At the r²SCAN level, trigonal PdAs2O6 (P-31m) (biaxially strained by +0.5% in the (10-10) plane) shows a V/N of 11 Å³ per atom.

According to LDA, tetragonal ZnIr2Hf2 (P4/mbm) has a density of states N(E) averaged over approximately EF ± 0.2 eV of 0.671 states/eV per atom.

According to SevenNet-0 (machine-learned potential), tetragonal PdNi11Nb2Ca2 (I4/mmm) has a G_Hill of 40.98 GPa, an E_Hill of 110.5 GPa, a single-crystal elastic constant C11 of 170.8 GPa, a single-crystal elastic constant C12 of 72.23 GPa, a single-crystal elastic constant C13 of 110.3 GPa and a single-crystal elastic constant C33 of 174.2 GPa.

At the HSE level, orthorhombic AlWO4 (Cmmm) (-0.75% [010] uniaxial strain) shows a calculated energy band gap of 0.0 eV.

At the r²SCAN level, tetragonal Zn4Mn2Sc (I4/mmm) (remark: not the ground state) shows an incompressibility of 90 GPa.

At the GGA-PBEsol level, dreyerite (VBiO4) shows a single-crystal elastic constant C13 of 89.16 GPa, a single-crystal elastic constant C33 of 284.5 GPa, a single-crystal elastic constant C44 of 35.32 GPa, a polycrystalline Poisson's ratio ν (Hill average) of 0.362, a longitudinal sound velocity vl (polycrystalline) of 5.224 km/s and an isotropic aggregate VS of 2.429 km/s.

At the GGA-PBEsol level, Nb2Si2CGe3 (Cmm2) shows a density of states N(E) averaged over approximately EF ± 0.2 eV of 0.614 states/eV per atom.

According to HSE, tetragonal PbGaPt2Ca (P4/nmm) (remark: doubtful: it includes the strain energy of another functional's geometry) has a heat of formation of -0.7 eV/atom.

According to PBEsol+D3(BJ)-ATM, tetragonal Bi2LaO4Cl (P4/mmm) (biaxially strained by -0.5% in the (001) plane) has a harmonic mean of the directional hole effective masses of 0.914 m_0, an E_strain of 0.602 meV atom⁻¹ and a ⟨σ∥⟩ (tension positive) of -1.149 GPa.

According to LDA, tetragonal Pd6MnTi (P4/mmm) (at a pressure of 10 GPa) has a density of states N(E) averaged over approximately EF ± 0.2 eV of 0.693 states/eV per atom, a spin polarisation near the Fermi level of 29.66 % and a highest spin moment of any atom of 3.670 μB.

At the GGA-PBEsol level, tetragonal In3Y6O2 (I4/mmm) (remark: without LO-TO splitting) shows a highest-frequency Γ mode without LO–TO splitting of 327 1/cm.

According to r2SCAN+rVV10, monoclinic Si2H7NS (Cc) (biaxially strained by +1.5% in the (001) plane) has a V/N of 12 Å³ per atom.

According to DD-RSH-CAM, vacancy-ordered double perovskite Rb2PtCl6 (Fm-3m) has a calculated direct band gap of 4.959 eV.

At the MN15-L level, tetragonal SnHf2 (I4/mmm) (biaxially strained by +3% in the (001) plane) shows a mean Fermi speed of 3.530 10⁵ m/s.

According to HISS, tetragonal Mo8W (I4/mmm) has a calculated energy band gap of 0.0 eV.

According to LDA, chalcopyrite MgGeP2 has a harmonic mean of the directional hole effective masses of 0.260 m_0.

According to HSE, B20 FeSi has an incompressibility of 258 GPa. In experiments on it, the bulk modulus is 168.9 GPa (ultrasonic interferometry with synchrotron X-rays).

At the r²SCAN level, tetragonal Ru5ZrSi4 (P4/mmm) ([001]–[100] shear strain: +1.12%) shows a density of states N(E) averaged over approximately EF ± 0.2 eV of 0.361 states/eV per atom, an E_strain of 0.048 meV atom⁻¹ and a τ of 0.239 GPa.

At the r²SCAN level, monoclinic SnIn7Pt4Rh2 (Pm) shows a heat of formation of -0.4 eV/atom.

At the PET-OMat-S+D3(BJ) (machine-learned potential) level, TeAsBr (C2/m) shows a V/N of 28 Å³ per atom.

According to SevenNet-0 (machine-learned potential), tetragonal CuSrS2 (P4/mmm) has an incompressibility of 57 GPa.

At the r²SCAN level, orthorhombic InPd2Sr (Pmma) (biaxially strained by -1% in the (001) plane) shows a longest Pd–neighbour distance in the first coordination sphere of 3.417 Å and an εzz (z normal to the (001) plane) of 0.785 %.

According to GGA-PBEsol, trigonal Ni2Co5Si2Ge2 (P3m1) (+2% [11-20] uniaxial strain) has an average Poisson strain of -0.654 %.

According to HSE, monoclinic Sr5N2Se2 (C2/m) has a calculated direct band gap of 1.701 eV and a harmonic mean of the directional hole effective masses of 1.643 m_0.